r2SCAN-L predicts that inverse perovskite Sc3InN (at 4.5 GPa) has a computed energy gap of 0.00 eV. HSE06 gives Al2GeTe (I-42d) (at 4 GPa) a computed energy gap of 1.53 eV. HSE03 gives Sc2MnAgC (P4/mmm) (remark: not the ground state) a computed energy gap of 0.00 eV. HSEsol predicts that CrRuFe2P4 (Pm) has a computed energy gap of 0.00 eV. BEEF-vdW gives Ba3RhC3N3 (P63/m) (at 6 GPa) a computed energy gap of 0.40 eV. B3LYP predicts that CaPbZn2O2S2 (P3m1) (on the lattice of SrPbZn2O2S2) has a computed energy gap of 3.62 eV. PBEsol gives MoZn (I4/mmm) ((100)-plane biaxial strain: +2%, cell clamped out of plane) a computed energy gap of 0.00 eV. TASK gives BaHfPb2O6 (P4mm) a computed energy gap of 0.94 eV. HSE06 predicts that Zn2Hg2SSe3 (P3m1) has a computed energy gap of 0.87 eV. revPBE0 predicts that CaMnF6 (P312) has a computed energy gap of 6.11 eV. DD-r2SCANH gives IF5 (Cmc21) (biaxially strained by +2% in the (001) plane) a computed energy gap of 9.64 eV. HSE06 gives Cs2CoSeSF (Cm) (uniaxially strained by +2% along [11-20]) a computed energy gap of 1.90 eV. HSE06 predicts that BaZrAs2 (P63/mmc) has a computed energy gap of 0.00 eV. LDA gives ZrSPo (Pnma) a computed energy gap of 0.00 eV. optB88-vdW predicts that Ti6NbAl5 (Cmmm) (+2.4% biaxial strain in the (010) plane) has a computed energy gap of 0.00 eV. HSE06+D3(BJ) gives Sn2SSe3 (Cm) (ordered, space group Cm, 50% unlike pairs) a computed energy gap of 2.42 eV. BLYP gives Ta2W3C2N3 (Amm2) a computed energy gap of 0.00 eV. HSE06 predicts that SrPd2ZnAl (I-4m2) has a computed energy gap of 0.00 eV. PBEsol predicts that Ta2IrAl3 (P63/mmc) (at 4 GPa) has a computed energy gap of 0.00 eV. WC gives Cs2HgSe2 (C2/m) (biaxially strained by -1.2% in the (001) plane) a computed energy gap of 1.48 eV. In the lab, unstrained Cs2HgSe2 (Pbam) shows a band gap of 2.9 eV (powder, diffuse reflectance). DD-r2SCANH predicts that Fr3KBr4 (Cmmm) (uniaxial [010] strain of +3%, laterally clamped) has a computed energy gap of 6.66 eV. PBE0 predicts that Cs2PbBr4 (C2/m) (in the Rb2PbBr4 lattice) has a computed energy gap of 4.47 eV. LDA+SOC predicts that Fe5Pb (P-3m1) has a computed energy gap of 0.00 eV. RS-DDH gives CsHI2 (I4/mcm) (-1.5% uniaxial strain along [100], other dimensions held) a computed energy gap of 5.89 eV.